First-principles data

When γ′-Fe₄C is calculated with AM05 (remark: doubtful: it includes the strain energy of another functional's geometry), the formation enthalpy is 0.1 eV/atom.
In the lab, SrTiO3 (Pm-3m) shows an electronic permittivity of 6.1 (refractive index squared). We ran PBEsol on tausonite (strontium titanate) and found that its softest optical mode frequency at q = 0 (negative if unstable) is -69.97 cm-1 and its average electronic part of the relative permittivity is 6.378.
We ran LDA on ZnPbSe₂ (R3̄m, rhombohedral) and found that its cell volume per atom is 22 Å3/atom.
We ran PBE on Ge2HfNbO6 (P4/mmm) and found that its volumetric mass density is 6.379 g/cm3, its average nearest-neighbour interatomic distance is 2.165 Å, its unit cell dimension a is 4.061 Å, its lattice parameter c is 8.090 Å and its average of the 12 shortest interatomic distances from the Ge site is 2.870 Å.
When W₂NbTa (F4̄3m, cubic) (at 3 GPa) is calculated with PBEsol, the softest optical mode frequency at q = 0 (negative if unstable) is 167.7 cm-1.
When SnHf₃O₈ (Pm3̄m, cubic) is calculated with PBE+U, the cell volume per atom is 11 Å3/atom.
As measured, Ir (Fm-3m) at ambient pressure has a volume of 14.15 Å³/atom (diffraction). We ran revTPSS on fcc iridium (Fm3̄m, cubic) (at 4.5 GPa) and found that its cell volume per atom is 14 Å3/atom.
We ran r2SCAN on SrAgSF (P4/nmm) (remark: doubtful) and found that its directional harmonic mean hole mass ⟨1/m_h*⟩⁻¹ is 0.890 mₑ.
We ran PBEsol on AlInAsSb (P3m1, trigonal) (+0.75% biaxial strain in the (10-10) plane) and found that its cell volume per atom is 29 Å3/atom.
We ran SevenNet-l3i5 (machine-learned potential) on TiTa2W2Cr (C2/m) (+1.2% uniaxial strain along [100]) and found that its cell volume per atom is 16 Å3/atom.
Experimentally, unstrained NaK3Se2O8 (P-3m1) has a volume of 16.29 Å³/atom (diffraction). We ran PBEsol on trigonal NaK₃Se₂O₈ (-3% uniaxial strain along [1-100]) and found that its cell volume per atom is 16 Å3/atom.
Measurements on InPt3 (Pm-3m) find a Debye temperature of 272 K (Cu3Au type, calorimetric, extrapolated to 0 K). When Cu3Au-type InPt₃ is calculated with r2SCAN, the elastic constant C44 is 89.33 GPa, the VRH Poisson's ratio is 0.354, the longitudinal sound velocity v_l (polycrystalline) is 4.182 km s⁻¹, the polycrystalline shear wave velocity is 1.987 km s⁻¹ and the elastic-constant Debye temperature T_D is 263.2 K.
When LiKH₂S₂ (P4̄m2, tetragonal) is calculated with PBEsol (remark: without LO-TO splitting), the top zone-centre optical mode is 2525 cm-1.
We ran PET-OMat-S (machine-learned potential) on MnFeNi6 (P4/mmm) (+1% biaxial strain in the (001) plane) and found that its total energy per atom referenced to zero strain is 1.498 meV/atom and its direction-averaged in-plane stress σ_ip (positive for tension) is 2.106 GPa.
We ran r2SCAN on heptascandium decachloride (C2/m, monoclinic) and found that its density of electronic states g(E) within roughly 0.4 eV on either side of the Fermi level is 0.462 states/eV per atom.
When CoY₂SrO₅ (Immm, orthorhombic) (spins alternating (110) planes) is calculated with HSE06, the maximum site-projected spin moment is 2.421 μ_B.
When MoZrS₄ (P6̄m2, hexagonal) is calculated with LDA (VWN) (remark: doubtful), the density of electronic states g(E) within roughly 0.2 eV on either side of the Fermi level is 0.160 states/eV per atom.
We ran PBEsol on Al₂NiRu (P4/mmm, tetragonal) (-3% biaxial strain in the (001) plane) (remark: without LO-TO splitting) and found that its top zone-centre optical mode is 375 cm-1.
When LiNaSe (P4/nmm, tetragonal) is calculated with PBEsol, the elastic constant C13 is 17.26 GPa, the elastic constant C33 is 55.52 GPa, the elastic constant C44 is 19.43 GPa, the VRH Poisson's ratio is 0.239, the longitudinal sound velocity v_l (polycrystalline) is 4.447 km s⁻¹ and the polycrystalline shear wave velocity is 2.605 km s⁻¹.
We ran r2SCAN on Sn₄Co₂NiPd (P3̄m1, trigonal) and found that its density of electronic states g(E) within roughly 0.2 eV on either side of the Fermi level is 0.551 states/eV per atom.
Experiment gives AlN (F-43m) a smallest direct gap of 5.93 eV (film, spectroscopic ellipsometry). When AlN (F-43m) is calculated with PBEsol, the theoretical minimum direct energy gap is 4.036 eV.
We ran PET-OMat-S (machine-learned potential) on Mg4S2SeTe (P3m1) (-1.5% biaxial strain in the (0001) plane) and found that its total energy per atom referenced to zero strain is 3.037 meV/atom and its direction-averaged in-plane stress σ_ip (positive for tension) is -1.238 GPa.
When Li₆SiMoO₈ (Pm, monoclinic) (+3% biaxial strain in the (001) plane, other dimensions held) is calculated with PET-OMAD-S (machine-learned potential), the total energy per atom referenced to zero strain is 8.170 meV/atom and the direction-averaged in-plane stress σ_ip (positive for tension) is 3.895 GPa.
When ZrAl₂SrO₆ (P4/mmm, tetragonal) (at 6 GPa) is calculated with r2SCAN, the theoretical band-gap energy is 2.2 eV.